Calculated properties

Q: What does hybrid DFT (HSE06) give for tetragonal Ga₃P₂Sb (I-4m2)?
A: The calculated E_g^dir is 1.236 eV.
In the lab, Ga3P2Sb (alloy, F-43m) shows a band gap of 1.7 eV (film, spectroscopic ellipsometry).